Simulation summary

Crystal & Theory & Remark & Average volume per atom [Å³/atom] & experiment \\
\hline
trirutile manganese antimonate & GGA-PBEsol & not the ground state & 11.7 & MnSb2O6 (P321): volume = 11.73 Å³/atom (diffraction) \\